Simulation summary

According to HSE12s, trigonal C1 Si3 in #164 (ε = +3% along [11-20], all other strain components zero) has a density of electronic states g(E) within roughly 0.2 eV on either side of the Fermi level of 0.104 states/eV per atom, an E(ε) − E(0) of 8.217 meV per atom and a σ_uniaxial (tensile > 0) of 6.071 GPa.

At the DFT-PBEsol level, hexagonal Mn3Sn in #194 shows a density of electronic states g(E) within roughly 0.2 eV on either side of the Fermi level of 1.042 states/eV per atom, a spin polarization near the Fermi level of 23.25 % and a maximum spin magnetic moment on a single atom of 1.659 μB. In the lab, Mn3Sn (P63/mmc) shows an ordered moment of 3 μB (hexagonal, AB-stacked breathing kagome, for Mn, neutron diffraction).

At the HSE12 level, orthorhombic In1 Pt2 Zn1 in #25 shows a density of electronic states g(E) within roughly 0.2 eV on either side of the Fermi level of 0.209 states/eV per atom and an average electron speed at the Fermi level of 13.64 10⁵ m/s.

At the DFT-r2SCAN level, tetragonal Ir1 Zr2 in #140 (under +3% shear between [100] and [001]) shows a density of electronic states g(E) within roughly 0.2 eV on either side of the Fermi level of 0.989 states/eV per atom, an E(ε) − E(0) of 2.437 meV per atom and a shear stress τ of 1.245 GPa.

According to DFT-PBEsol, Ag2HgPbS2Te2 in Fmm2 has a density of electronic states g(E) within roughly 0.2 eV on either side of the Fermi level of 0.410 states/eV per atom.

At the DFT-r2SCAN level, trigonal C1 N4 Nb4 Ti1 in #156 shows a density of electronic states g(E) within roughly 0.2 eV on either side of the Fermi level of 0.473 states/eV per atom.

At the HSEsol+SOC level, SrLiO2 in P4/mmm shows a density of electronic states g(E) within roughly 0.2 eV on either side of the Fermi level of 0.595 states/eV per atom and an average electron speed at the Fermi level of 3.300 10⁵ m/s.

According to DFT (LDA), tetragonal titanium disulfide (TiS2) in #136 has a density of electronic states g(E) within roughly 0.2 eV on either side of the Fermi level of 0.159 states/eV per atom.

According to vdW-DF-C09, tetragonal Au3 Li1 Y4 in #123 (under biaxial strain of +2.4% in the (001) plane) has a density of electronic states g(E) within roughly 0.2 eV on either side of the Fermi level of 0.736 states/eV per atom, an E(ε) − E(0) of 10.28 meV per atom and a mean in-plane normal stress in the tension-positive convention of 2.884 GPa.

At the DFT (LDA) level, trigonal B3 Ga1 Sb4 in #156 shows a density of electronic states g(E) within roughly 0.2 eV on either side of the Fermi level of 0.146 states/eV per atom.

At the DFT-HSE06 level, rhombohedral ordered Ge0.5Si2.5C in #160 shows a density of electronic states g(E) within roughly 0.2 eV on either side of the Fermi level of 0.103 states/eV per atom.

According to DFT-PBEsol, trigonal C1 Si1 Sn2 in #156 has a density of electronic states g(E) within roughly 0.2 eV on either side of the Fermi level of 0.199 states/eV per atom.

According to DFT-PBEsol, La2IrNi2 in Immm has a density of electronic states g(E) within roughly 0.2 eV on either side of the Fermi level of 0.872 states/eV per atom, a Hill shear modulus of 20.97 GPa, an isotropic Young's modulus in the Voigt–Reuss–Hill (VRH) scheme of 59.10 GPa, an isotropically averaged Drude plasma energy of 3.586 eV, a (ρλ)_avg over directions of 12.83 10⁻¹⁶ Ω m² and an isotropic Poisson ratio (VRH) of 0.409.

At the DFT (LDA) level, monoclinic Br4 Cl1 Hf2 I1 in #6 shows a density of electronic states g(E) within roughly 0.2 eV on either side of the Fermi level of 0.465 states/eV per atom.

At the optPBE-vdW level, rhombohedral lanthanum digermanide (LaGe2) in #166 shows a density of electronic states g(E) within roughly 0.2 eV on either side of the Fermi level of 0.634 states/eV per atom and an average electron speed at the Fermi level of 4.274 10⁵ m/s.

According to DFT-PBEsol, tetragonal Ag2 Al2 La1 in #139 (+3% axial strain in the [110] direction) has a density of electronic states g(E) within roughly 0.2 eV on either side of the Fermi level of 0.598 states/eV per atom, an E(ε) − E(0) of 3.467 meV per atom and a σ_uniaxial (tensile > 0) of 1.805 GPa.

At the r²SCAN+SOC level, rhombohedral C2 V3 in #167 shows a density of electronic states g(E) within roughly 0.2 eV on either side of the Fermi level of 0.635 states/eV per atom.

According to r²SCAN+D3(BJ), trigonal S2 Sn1 Te2 V1 in #156 has a density of electronic states g(E) within roughly 0.2 eV on either side of the Fermi level of 0.345 states/eV per atom, a spin polarization near the Fermi level of 63.61 % and a maximum spin magnetic moment on a single atom of 1.638 μB.

According to DFT-PBEsol, hexagonal As1 Bi1 Sc2 in #194 (at 1.5 GPa) has a density of electronic states g(E) within roughly 0.2 eV on either side of the Fermi level of 0.430 states/eV per atom.

At the vdW-DF3-opt1 level, hexagonal Ag2 Ba1 Ga3 in #191 (remark: doubtful) shows a density of electronic states g(E) within roughly 0.2 eV on either side of the Fermi level of 0.408 states/eV per atom.

According to DFT-r2SCAN, BaPdGe3 in I4mm (-2% uniaxial strain along [110]) has a density of electronic states g(E) within roughly 0.2 eV on either side of the Fermi level of 0.378 states/eV per atom, an E(ε) − E(0) of 2.585 meV per atom and a σ_uniaxial (tensile > 0) of -1.891 GPa.

According to HISS, cubic Cu4 La1 Pd1 in #216 has a density of electronic states g(E) within roughly 0.2 eV on either side of the Fermi level of 0.512 states/eV per atom.

According to HSEsol, orthorhombic Al2 Co1 Cu1 in #44 has a density of electronic states g(E) within roughly 0.2 eV on either side of the Fermi level of 0.215 states/eV per atom, an average electron speed at the Fermi level of 7.479 10⁵ m/s, a Hill shear modulus of 61.33 GPa, an isotropic Young's modulus in the Voigt–Reuss–Hill (VRH) scheme of 163.6 GPa, an isotropic Poisson ratio (VRH) of 0.334 and a polycrystalline longitudinal sound velocity of 6.326 km s⁻¹.

According to DFT-HSE06, IrRh in I41/amd has a density of electronic states g(E) within roughly 0.2 eV on either side of the Fermi level of 0.788 states/eV per atom and an average electron speed at the Fermi level of 6.451 10⁵ m/s.

According to TM, trigonal Al3 Cu2 in #164 (ε = +2% along [11-20], all other strain components zero) has a density of electronic states g(E) within roughly 0.2 eV on either side of the Fermi level of 0.257 states/eV per atom, an E(ε) − E(0) of 2.482 meV per atom and a σ_uniaxial (tensile > 0) of 3.572 GPa.

According to OFR2, orthorhombic Au8 Hf1 W1 in #65 has a density of electronic states g(E) within roughly 0.2 eV on either side of the Fermi level of 0.503 states/eV per atom.

At the vdW-DF3-opt2 level, tetragonal Ge1 Pd3 Pt1 Si3 in #99 shows a density of electronic states g(E) within roughly 0.2 eV on either side of the Fermi level of 0.345 states/eV per atom.

According to DFT-r2SCAN, rhombohedral Ba1 Ir1 in #166 (remark: doubtful: the run may have ended in a false, metastable or unconverged electronic or spin state) has a density of electronic states g(E) within roughly 0.2 eV on either side of the Fermi level of 0.733 states/eV per atom, an average electron speed at the Fermi level of 3.320 10⁵ m/s and a spin polarization near the Fermi level of -27.27 %.

According to DFT-r2SCAN, orthorhombic Ir1 La2 Mg4 Pd1 in #38 (lattice fixed to that of La2PdIrIn4) has a density of electronic states g(E) within roughly 0.2 eV on either side of the Fermi level of 0.639 states/eV per atom.

According to TPSS, CsCl-type LiPd in #221 (+3% biaxial strain in (111), no Poisson relaxation) has a density of electronic states g(E) within roughly 0.2 eV on either side of the Fermi level of 0.351 states/eV per atom, an average electron speed at the Fermi level of 7.481 10⁵ m/s, an E(ε) − E(0) of 10.80 meV per atom and a mean in-plane normal stress in the tension-positive convention of 5.127 GPa.

At the MS1 level, tetragonal C4 Hf3 Ta1 in #123 shows a density of electronic states g(E) within roughly 0.2 eV on either side of the Fermi level of 0.181 states/eV per atom.

According to MS2, InAl2AsBi2 in P3m1 has a density of electronic states g(E) within roughly 0.2 eV on either side of the Fermi level of 0.061 states/eV per atom.